First-principles data

the (11-20) BaIr surface (R-3m, #166) (d_slab = 4.4 Å) was studied in DFT (LDA), where its magnetic moment equals 0.00 Bohr magnetons per atom. Within hybrid DFT (HSE06), the (100) BaCoTe2O8 surface (C2/m, #12) (d_slab = 8.5 Å) is found to have a magnetic moment of 0.25 Bohr magnetons per atom. the (110) CrCoB surface (Fmmm, #69) (d_slab = 3.5 Å) was studied in DFT (r2SCAN) (remark: doubtful), where its magnetic moment equals 0.66 Bohr magnetons per atom. The (110) surface of Co3Pt4Cu (P4/mmm) (3.8 Å film) was studied in optB88-vdW, where its magnetic moment equals 0.97 Bohr magnetons per atom. YU3Bi4 (Pm-3m, #221) was studied in hybrid DFT (HSE06), where its magnetic moment equals 1.12 Bohr magnetons per atom. Within hybrid DFT (HSE06), KMoPO5Cl (P4/nmm, #129) is found to have a magnetic moment of 0.11 Bohr magnetons per atom. Within vdW-DF-cx, Ni4Cu (I4/m, #87) is found to have a magnetic moment of 0.41 Bohr magnetons per atom. the (110) Fe4Pt5 surface (I4/mmm, #139) (d_slab = 17.0 Å) was studied in DFT (r2SCAN), where its magnetic moment equals 1.68 Bohr magnetons per atom. Within BEEF-vdW, the (100) U2Ir2Sn surface (P4/mbm, #127) (d_slab = 11.4 Å) is found to have a magnetic moment of 0.72 Bohr magnetons per atom. Within DFT (r2SCAN), a (101) film of V2Fe3Al (about 11 Å thick ({310} on the underlying cubic axes), with Cu for the outermost Fe) (remark: doubtful: the cell isn't fully relaxed) is found to have a magnetic moment of 0.05 Bohr magnetons per atom. the (100) UCuBi2 surface (P4/nmm, #129) (d_slab = 4.5 Å) was studied in DFT (LDA) (remark: not the ground state), where its magnetic moment equals 0.45 Bohr magnetons per atom. Within DFT (r2SCAN), the (100) VRu4Ge3 surface (I4/mmm, #139) (d_slab = 8.4 Å) is found to have a magnetic moment of 0.00 Bohr magnetons per atom. the (110) FeCoPt surface (I4mm, #107) (d_slab = 7.6 Å) was studied in DFT-PBEsol, where its magnetic moment equals 1.66 Bohr magnetons per atom. Within DFT-PBEsol, a (10-10) surface slab of GdLa2O3 (roughly 9 angstroms thick, using the ordered phase's crystallographic axes, outermost lanthanum atoms replaced by lutetium) is found to have a magnetic moment of 1.19 Bohr magnetons per atom. diiron phosphide (Fe2P) (Pnma, #62) was studied in DFT-PBEsol, where its magnetic moment equals 0.50 Bohr magnetons per atom. When Fe2P (P-62m) is measured, the saturation moment per atom is 0.98 μB (single crystal, 4.2 K, magnetization along the principal axes). The (100) surface of Fe7Si (I4/mmm) (5.9 Å film) was studied in hybrid DFT (HSE06), where its magnetic moment equals 2.44 Bohr magnetons per atom. Within DFT-PBEsol, the (110) NiAlS2 surface (I-42d, #122) (d_slab = 7.3 Å) is found to have a magnetic moment of 0.25 Bohr magnetons per atom. A (10-11)-oriented surface of thulium trihydride (TmH3) (P6_3/mmc, #194) (d_slab = 8.3 Å) was studied in DFT-PBEsol, where its magnetic moment equals 0.40 Bohr magnetons per atom. Within DFT (r2SCAN), a (010) surface slab of manganese orthogermanate (Mn2GeO4) (≈14 Å thick, Mn → Mg substitution at the outermost Mn sites) is found to have a magnetic moment of 0.95 Bohr magnetons per atom. Ir4Co (I4/m) was studied in DFT-PBEsol, where its magnetic moment equals 0.28 Bohr magnetons per atom. ScCr2Te4 (C2/m, #12) was studied in HSE12s, where its magnetic moment equals 1.00 Bohr magnetons per atom. Within optPBE-vdW, the (001) Nb4CrN5 surface (I4/m, #87) (d_slab = 8.6 Å) is found to have a magnetic moment of 0.30 Bohr magnetons per atom. Within DFT-PBEsol, a (10-10)-oriented surface of diiron silicide (Fe2Si) (P-62m, #189) (d_slab = 11.1 Å) is found to have a magnetic moment of 1.31 Bohr magnetons per atom. Within MGGAC, a (0001)-oriented surface of triiron aluminide (Fe3Al) (P6_3/mmc, #194) (d_slab = 10.3 Å) is found to have a magnetic moment of 1.96 Bohr magnetons per atom. Within DFT (r2SCAN), the (001) FePt2 surface (I4_1/amd, #141) (d_slab = 11.5 Å) is found to have a magnetic moment of 1.38 Bohr magnetons per atom. Within hybrid DFT (HSE06), a (110) surface slab of Ta2W (≈9-Å-thick layer, film plane {611} in the underlying cubic frame, outermost W exchanged for Mn) is found to have a magnetic moment of 0.38 Bohr magnetons per atom. the (100) V2Pd surface (P4/nmm, #129) (d_slab = 7.4 Å) was studied in DFT (LDA), where its magnetic moment equals 0.31 Bohr magnetons per atom. Within rVV10, MnAs2F12 (P-1, #2) is found to have a magnetic moment of 0.33 Bohr magnetons per atom. The (010) surface of Fe2CoNi3 (Cmmm) (20.9 Å film) was studied in hybrid DFT (HSE06), where its magnetic moment equals 1.76 Bohr magnetons per atom. the (10-10) MnCoGe surface (P6_3/mmc, #194) (d_slab = 7.0 Å) was studied in DFT (r2SCAN), where its magnetic moment equals 1.55 Bohr magnetons per atom. Within DFT (r2SCAN), the (11-20) CoNiCu2 surface (P3m1, #156) (d_slab = 7.4 Å) is found to have a magnetic moment of 0.66 Bohr magnetons per atom. Within DFT-PBEsol, Co3Cu (R-3m) is found to have a magnetic moment of 1.19 Bohr magnetons per atom.